Simulation summary

Calculations on a neutral V_Ba center in benitoite (BaTiSi3O9) (Ba-rich) with DFT-r2SCAN yield a formation energy of 11.37 eV.
Calculations on the (010) Nb2BN surface (space group Cmcm) (terminated by N over Nb) with DFT-r2SCAN yield a tensile surface stress averaged over directions of 4.1 N/m.
With r²SCAN+rVV10, we obtain for C2H5CuO4P (space group P2_1/c) a net magnetic moment of 0.00 μB/atom.
With r²SCAN+U, we obtain for the (103) Mg2NiO3 surface (space group Immm) (terminated by Mg2NiO3 over Mg2NiO3) a theoretical gap at face of 3.29 eV.
With DFT-HSE06, we obtain for a La_Ca center in BaCaZnP2 (space group Cmc2_1) a transition level above valence band (+1/0) of 1.18 eV and a transition level below conduction band (+1/0) of 0.02 eV.
With DFT-r2SCAN, we obtain for a neutral V_N center in Hf2ON2 (space group I4/mmm) (N-rich) a unrelaxed formation energy of 4.99 eV.
Calculations on a neutral V_Sb center in Ca2MnSbO6 (space group P2_1/m) (Sb-rich) with r²SCAN+U yield a change of net moment of 1 μB.
Calculations on a V_Cs center in CsLiCN2 (space group P2/c) with r²SCAN with HSE06 band edges (remark: further charges may be stable) yield a transition level above valence band (0/-1) of 0.73 eV and a transition level below conduction band (0/-1) of 3.28 eV.
With DFT-r2SCAN, we obtain for carlfriesite (CaTe3O8) a volume of 13.5 Å³/atom. When it is measured, the volume is 13.37 Å³/atom (diffraction).
Calculations on the fluorine Frenkel pair in fluorite-type calcium fluoride with RPA+ on r²SCAN's orbitals yield a formation energy (far apart and fully charged) of 2.66 eV.
With r²SCAN+rVV10, we obtain for the (102) HgBeTe2 surface (space group I-42d) (terminated by Te over Hg2Be2Te2) a tensile surface stress averaged over directions of 0.3 N/m.
Calculations on the (001) surface of SrAg2Ge2 (space group I4/mmm) (ending in Ge over Sr) with DFT-r2SCAN yield a work function of 4.61 eV.
Calculations on a substitutionally disordered alloy of Cd0.938Sr0.062S (space group P6_3mc) with r²SCAN+rVV10 yield a mixing energy of 17.0 meV/atom, an interaction parameter of 0.582 eV per shared site, a density of 4.65 g/cm³ and a volume above Vegard's law of -0.2 %.
Calculations on the (001) tin monophosphide surface (space group I4mm) (terminated by Sn over P) with DFT-r2SCAN yield a work function of 3.99 eV.
Calculations on the (Li_Ga–Zn_Ga) defect complex in monoclinic gallium(III) oxide with PBE0 yield a binding energy (positive if they attract) (Li_Ga(+1) + Zn_Ga(-1) → Li_Ga–Zn_Ga(0)) of 0.93 eV, a binding energy (positive if they attract) (Li_Ga(0) + Zn_Ga(-1) → Li_Ga–Zn_Ga(-1)) of 0.36 eV, a binding energy (positive if they attract) (Li_Ga(-1) + Zn_Ga(-1) → Li_Ga–Zn_Ga(-2)) of -0.13 eV and a binding energy (positive if they attract) (Li_Ga(-2) + Zn_Ga(-1) → Li_Ga–Zn_Ga(-3)) of -0.81 eV.
Calculations on 15R-zinc sulphide with DFT-r2SCAN yield a formation energy of -0.98 eV/atom. Experiment gives ZnS (sphalerite, F-43m) a formation enthalpy of -206 kJ/mol, or -1.068 eV/atom (298 K).
Calculations on a La_Bi center in Bi2P4O13 (space group C2/c) with r²SCAN with HSE06 band edges (remark: further charges may be stable) yield a unpaired electrons (charge +1) of 1 and a unpaired electrons (charge 0) of 0.00.
With r²SCAN with HSE06 band edges, we obtain for a V_Cu center in barium copper sulfur fluoride (space group P4/nmm) (in the growth environment that most promotes this defect) a formation energy with Fermi level in mid gap of -0.66 eV.
Calculations on interstitial H in zinc-blende AlAs (space group F-43m) (in the growth that favours it most) with r²SCAN with HSE06 band edges yield a formation energy with Fermi level in mid gap of 2.13 eV.
Calculations on the (001) tungsten mononitride surface (space group Cm) (terminated by N over W and, on the other side, terminated by W over N) with DFT-r2SCAN yield a mean surface energy of 2.70 J/m² and a mean tensile surface stress averaged over directions of 4.1 N/m.
Calculations on Sn2SbTe (space group R3m) with r²SCAN+rVV10 yield a theoretical layer band gap of 0.00 eV.
Calculations on the (331) Ca2Ta2O6F surface (space group Fd-3m) (terminated by O over F) with DFT-r2SCAN yield a work function of 2.85 eV.
Calculations on a Ho_Ca center in Ca2GeSiN4 (space group I-4) (on the 2a site, fractional coordinates 0, 0, 0) with r²SCAN with HSE06 band edges (remark: further charges may be stable; 4f levels left out) yield a transition level above valence band (+1/-1) of 3.74 eV, a transition level below conduction band (+1/-1) of 1.27 eV, a transition level above valence band (-1/-3) of 4.28 eV and a transition level below conduction band (-1/-3) of 0.72 eV.
Calculations on the (20-1) La4PdO7 surface (space group C2/m) (terminated by O over La, from the bulk band edges) with DFT-HSE06 yield an electron affinity of 3.14 eV.
Calculations on a Co_Ti center in Sr6TiO8 (space group Fm-3m) with r²SCAN with HSE06 band edges (remark: further charges may be stable) yield a unpaired electrons (charge +2) of 3, a unpaired electrons (charge +1) of 2, a unpaired electrons (charge 0) of 1, a unpaired electrons (charge -1) of 4, a unpaired electrons (charge -2) of 3 and a unpaired electrons (charge -3) of 2.
With DFT-r2SCAN, we obtain for the (100) SrMg5Ga2 surface (space group Immm) (terminated by SrMg5Ga2 over SrMg5Ga2) a surface energy of 0.88 J/m2.
Calculations on a Rb_i center in Rb2Mg5As4 (space group Cmcm) with DFT-HSE06 yield a transition level above valence band (+1/0) of 2.09 eV and a transition level below conduction band (+1/0) of 0.02 eV.
Calculations on As vacancy in CoAsS (space group Pmn21) (in the growth that favours it most) with r²SCAN with HSE06 band edges (remark: further charges may be stable) yield a formation energy with Fermi level at valence band top (charge -2) of 2.60 eV.
Calculations on interstitial Ti in ZnTiF6 (space group R-3) with r²SCAN with HSE06 band edges (remark: further charges may be stable) yield a transition level above valence band (+1/0) of 6.29 eV and a transition level below conduction band (+1/0) of 0.25 eV.
With r²SCAN with HSE06 band edges, we obtain for a N_S center in KAuS5 (space group Ibam) (on the 8j site with fractional coordinates 0.07, 0.16, 0) a zero phonon line (hole capture at charge -1) of 1.58 eV, a relaxation energy (hole capture at charge -1) of 0.65 eV, a mean phonon energy (hole capture at charge -1) of 39 meV, a classical barrier to nonradiative capture (hole capture at charge -1) of 0.33 eV, an emission peak if radiative (hole capture at charge -1) of 0.93 eV and an emission width at 300 K (hole capture at charge -1) of 0.47 eV.
Calculations on a Sn_Bi center in Ca2BiGaO6 (space group P2_1/c) (Δμ from equilibrium with the host's decomposition products) with r²SCAN with HSE06 band edges (remark: further charges may be stable) yield a formation energy with Fermi level in mid gap of 1.14 eV.
Calculations on the (10-10) Ba6PtRu2O12Cl2 surface (space group P-3m1) (terminated by Ba3OCl over O) with DFT-r2SCAN yield an outer atoms move out from slab middle (O) of 0.06 Å and an outer atoms move out from slab middle (Cl) of -0.25 Å.